Computed values

Within PBEsol, ThGa2 in P6/mmm is found to have a volume of 22 Å^3/atom. When ThGa2 (P6/mmm) is measured, the volume is 22.17 Å³/atom (diffraction).
Within PBEsol, Pb2SnTiO6 in #14 (ε_biax = +1.5% in the (001) plane) (remark: doubtful) is found to have a directionally averaged hole effective mass (harmonic mean) of 0.895 m₀.
anatase-type ZrO2 in I41/amd was studied in PBEsol, where its static dielectric constant ε0 equals 16. When ZrO2 (phase not stated) is measured, the static permittivity is 25.
Within revTPSS, Ag2TeO3 in Pma2 is found to have a calculated band gap of 1.4 eV.
Mg2ZnO3 in #47 (under an applied pressure of 1.5 GPa) was studied in HSE06@PBE, where its calculated minimum direct band gap equals 4.591 eV.
Within PET-OMAD-S (machine-learned potential), CaZrIr6Si4 in #191 (under an applied pressure of 6 GPa) is found to have a volume of 15 Å^3/atom.
monoclinic InSe in C2/m (+2.25% uniaxial strain along [010], other dimensions held) was studied in PBE+D3(BJ), where its ⟨dNN⟩ equals 2.687 Å, its shortest Se–X distance (X in the first shell) equals 2.687 Å and its longest Se bond length in the first coordination shell equals 2.741 Å.
Si6O in #162 was studied in rev-vdW-DF2, where its calculated band gap equals 0.0 eV.
Within PBEsol, Fe3Co2Ni in P-3m1 is found to have a DOS near EF (about ±0.2 eV) of 1.218 states/eV per atom, a degree of spin polarisation around EF of -76.46 % and a largest on-site spin moment of 2.659 Bohr magnetons.
Ga8N5P3 in #156 was studied in PET-OMAD-S+D3(BJ) (machine-learned potential), where its incompressibility equals 130 GPa.
Within LDA+SOC, SnSb2Se2Te2 in #160 (remark: doubtful: it includes the strain energy of another functional's geometry) is found to have an E_form of -0.2 eV per atom.
TaSiC2 in #156 (shear strain of +1.5% between the [11-20] and [1-100] directions) was studied in PBEsol, where its calculated band gap equals 0.0 eV.
Within vdW-DF-cx, LaSc2RuO6 in #146 (shear strain of +6.75% between the [0001] and [1-100] directions) is found to have a largest on-site spin moment of 0.756 Bohr magnetons.
In2AlGaO6 in #8 ((001) in-plane biaxial strain of +1.5%, no out-of-plane cell relaxation) was studied in PBE (remark: doubtful), where its directionally averaged hole effective mass (harmonic mean) equals 5.825 m₀.
NiSiN2 in #156 (shear strain of +3% between the [11-20] and [0001] directions) was studied in PBE (remark: doubtful: it includes the strain energy of another functional's geometry), where its strain energy per atom equals 1.787 meV/atom.
Within rigid-ion Morse (force field), akimotoite (MgSiO3) is found to have a modulus of rigidity (Hill average) of 76.77 GPa, a polycrystalline Young's modulus (Hill) of 202.9 GPa, an elastic modulus C11 of 361.7 GPa, an elastic modulus C12 of 154.0 GPa, an elastic modulus C13 of 81.89 GPa and an elastic modulus C33 of 353.9 GPa. When it is measured, the shear modulus is 132 GPa (ilmenite structure, 298 K, isotropic average), the C11 is 457 GPa (single crystal, Brillouin spectroscopy at room conditions), the C12 is 153 GPa (single crystal, Brillouin spectroscopy at room conditions), the C13 is 70 GPa (ilmenite structure, 298 K) and the C33 is 382 GPa (ilmenite structure, 298 K). When MgSiO3 (phase not stated) is measured, the Young's modulus is 90 GPa (ceramic).